{"compound": "AlInGa2S6", "space_group": "R3, No. 146", "system": "neutral S vacancy (site 2 of 2), vs. pure elements, 30 atoms/cell", "method": "LDA", "defect formation enthalpy ΔHf [eV]": 2.44}
{"compound": "β-Sn3N4(0001) slab", "system": "3.5-Å-thick slab", "method": "HSEsol", "theoretical Eg (direct) [eV]": 2.291, "measured": "bulk Sn3N4 (γ, spinel, Fd-3m): band gap 1.55 eV"}
{"compound": "Bi2S3", "system": "S-site P (3-fold site) in a sheet, 4.76% P doping", "method": "LDA", "total spin moment per cell [Bohr magnetons]": 0.963, "largest local magnetic moment (spin contribution) [Bohr magnetons]": 0.253}
{"compound": "K2PtC2(11-20) slab", "space_group": "P-3m1, No. 164", "system": "7.6-Å-thick slab", "method": "TPSS", "valence band maximum below the vacuum level [eV]": 2.50}
{"compound": "SiGe3O8", "space_group": "C2", "system": "neutral Ge interstitial, 24-atom cell", "method": "r2SCAN", "maximum host-atom displacement [Å]": 1.625}
{"compound": "BiTaS4", "space_group": "Cm", "method": "PBE+D3(BJ)", "enthalpy of formation [eV atom⁻¹]": -0.63}
{"compound": "CdMnS2", "space_group": "R3m", "system": "(11-20) surface, 4.1 Å film", "method": "PBEsol", "remark": "not the ground state", "electron affinity χ [eV]": 4.24}
{"compound": "Ni2GeSi(010) slab", "space_group": "Pmc21, No. 26", "system": "5.6-Å-thick slab", "method": "r2SCAN+rVV10", "γ_surf [J m-2]": 2.40}
{"compound": "1T-HfS2", "space_group": "P-3m1", "method": "r2SCAN", "mh* (harmonic average over directions) [m0]": 0.777}
{"compound": "ZnSnO3", "space_group": "C2/m", "method": "PBE", "volume [Å^3/atom]": 14.2}
{"compound": "InGaAl2P3As", "space_group": "Cm", "method": "PBEsol", "remark": "doubtful", "average electron effective mass [m0]": 0.33}
{"compound": "CsRbTiF6", "space_group": "P3m1, No. 156", "method": "HSE06", "theoretical band gap [eV]": 7.14}
{"compound": "PtS2", "space_group": "P-3m1, No. 164", "method": "PBE+D3(BJ)", "volume [Å^3/atom]": 17.3, "measured": "volume 18.26 Å³/atom (diffraction)"}
{"compound": "TiPI", "space_group": "P3m1, No. 156", "method": "LDA", "enthalpy of formation [eV atom⁻¹]": -0.81}
{"compound": "SnSi4C3Ge2", "space_group": "P3m1, No. 156", "method": "PET-OMAD-S (machine-learned potential)", "volume [Å^3/atom]": 15.2}
{"compound": "AlIn3B2P2As4", "space_group": "C2", "method": "PBE", "enthalpy of formation [eV atom⁻¹]": 0.01}